First-principles data

CdSb2 (P-3m1) | PET-MAD-S 1.6 (machine-learned potential) (remark: without LO-TO splitting) | maximum zone-center phonon frequency (no LO-TO splitting): 144 cm⁻¹
IrPt2Al2 (P-3m1, #164), under 5 GPa | GGA-PBEsol (remark: without LO-TO splitting) | maximum zone-center phonon frequency (no LO-TO splitting): 378 cm⁻¹
InGa3P3Sb (P3m1, #156), under 1 GPa | GGA-PBEsol (remark: without LO-TO splitting) | maximum zone-center phonon frequency (no LO-TO splitting): 367 cm⁻¹
Ba3Ti2O7 (Fmm2, #42), under 7.5 GPa | r²SCAN (remark: without LO-TO splitting) | maximum zone-center phonon frequency (no LO-TO splitting): 650 cm⁻¹
Sn4Se3Te (R-3m), +1.5% biaxial strain in the (0001) plane | GAM (remark: without LO-TO splitting) | maximum zone-center phonon frequency (no LO-TO splitting): 130 cm⁻¹
Li2SnGeTe4 (Fmm2, #42) | PET-OMat-S (machine-learned potential) (remark: without LO-TO splitting) | maximum zone-center phonon frequency (no LO-TO splitting): 313 cm⁻¹
RbMgSbI6 (P312, #149), under 4 GPa | r²SCAN (remark: without LO-TO splitting) | maximum zone-center phonon frequency (no LO-TO splitting): 246 cm⁻¹
In3AlBi4 (Pm) | GGA-PBEsol (remark: without LO-TO splitting) | maximum zone-center phonon frequency (no LO-TO splitting): 264 cm⁻¹
SrCo2In2 (I4/mmm) | PET-OMat-S (machine-learned potential) (remark: without LO-TO splitting) | maximum zone-center phonon frequency (no LO-TO splitting): 265 cm⁻¹
InGa2AlAs4 (R3m, #160) | GFN1-xTB (tight binding) (remark: without LO-TO splitting) | maximum zone-center phonon frequency (no LO-TO splitting): 327 cm⁻¹
MgZn3S4 (R3m, #160), cell parameters taken from MgZn3Se4 | PET-MAD-S 1.6 (machine-learned potential) (remark: without LO-TO splitting) | maximum zone-center phonon frequency (no LO-TO splitting): 325 cm⁻¹
NaAgSe (Cmme) | r²SCAN (remark: doubtful: it relaxed to a cell whose proportions differ from the given one's by over 8%; without LO-TO splitting) | maximum zone-center phonon frequency (no LO-TO splitting): 236 cm⁻¹
Zn4STe3 (R3m, #160) | r²SCAN (remark: without LO-TO splitting) | maximum zone-center phonon frequency (no LO-TO splitting): 304 cm⁻¹
zircon-type yttrium vanadate, ε_[001] = +0.5%, uniaxial | r²SCAN (remark: without LO-TO splitting) | maximum zone-center phonon frequency (no LO-TO splitting): 913 cm⁻¹; vs experiment: unstrained YVO4 (I41/amd): highest zone-centre phonon 892 cm⁻¹ (Raman scattering)
La3Zn2Ge (Cmmm, #65) | GGA-PBEsol (remark: without LO-TO splitting) | maximum zone-center phonon frequency (no LO-TO splitting): 164 cm⁻¹
Li5Pd (P-62m), on the lattice of Mg5Pd | optB88-vdW (remark: without LO-TO splitting) | maximum zone-center phonon frequency (no LO-TO splitting): 381 cm⁻¹